DFT-r2SCAN predicts that cubic magnesium ferrite [Fd3̄m] has a calculated density of 4.41 g/cm³, an energy relative to competing phases of 77 meV/atom and a cohesive energy Ec of 5.20 eV per atom. When it is measured, the density is 4.52 g/cm³ (spinel, X-ray density). HSEsol gives monoclinic indium vanadium tungsten oxide (In₇V₈WO₃₂) [C2/m] a calculated density of 5.01 g/cm³ and an energy relative to competing phases of 63 meV/atom. DFT-r2SCAN gives hexagonal intermetallic SmMn₆Sn₆ [P6/mmm] (remark: 4f moments left out; the magnetic order is undecided) a largest atomic magnetic moment of 3.81 μB, a μ0M of 0.95 T, a magnitude of the spin polarization at the Fermi level of 20 % and an energy advantage of parallel spin alignment over the best alternative arrangement of 2 meV per magnetic atom. Experimentally, SmMn6Sn6 (Immm) has a saturation moment per atom of 1 μB (2 K, magnetization isotherms). r2SCAN+rVV10 predicts that rhombohedral zinc orthostannate [R3̄] has a calculated E_gap of 1.70 eV.